compound  symmetry  case  method  remark  computed energy band gap [eV]  expt.
Nb3HfC4  Cmmm  -  HISS  -  0.00  -
PbSnSr2O6  Cm  -  DSH  -  3.96  -
Ge5S4Te  C2/m  -  HSEsol  -  0.21  -
BeKSb  P-6m2  -  GW (G₀W₀@r2SCAN)  -  1.64  -
InBSb2  R3m  -  HSE  -  0.00  -
PdKRbH2  I4mm  -  HSE  -  1.67  -
TaAsO5  P4/nmm  -  HISS+SOC  -  6.36  -
Ga2Pt3Mn  P-3m1  -  r²SCAN  not the ground state  0.00  -
W2TaTi  Pmmm  -  HSE  -  0.00  -
GaTi2P  R-3m  -  PBEsol+DMFT  -  0.00  -
B1 AlN  -  -3% biaxial strain in the (110) plane, other dimensions held  AM05  -  4.23  unstrained AlN (phase not stated): band gap = 6.2 eV (298 K, second group's measurement, ±0.1 eV, optical absorption)
BiGaMg2O6  R3  -4.5% biaxial strain in the (10-10) plane, other dimensions held  GW (G₀W₀@HSE06)  -  4.08  -
SnPbO3  R-3  at 9 GPa  r²SCAN  -  2.83  SnPbO3 (Fd-3m) at ambient pressure: band gap = 2.8 eV (powder, UV-vis diffuse reflectance)
KSbTe2  R-3m  -  r2SCANh  -  1.35  -
Cu2Ga2SeSTe2  C2  -  HSE  -  1.31  -
Sr4Sb2O  I4mm  -1% uniaxial strain along [001]  HSE  -  1.51  -
Al2SbBi  P-4m2  -  HSE  -  1.13  -
Zn4AgIr2  Cmmm  -  BLYP  -  0.00  -
Rh3P3I4Cl2  Cm  -  HSE06+D3(BJ)  -  1.07  -
HfTaNi4Si4  Cmmm  -  r²SCAN  -  0.00  -
Ba2Mg2As2O  I4/mmm  -  HSE  -  0.92  -
CdNbIr2  P4/mmm  -  WC  -  0.00  -
Ir2YMg2  I4/mmm  -  HSE  -  0.00  -
Zn2Ta3Zr  Fmm2  -  HSE  -  0.00  -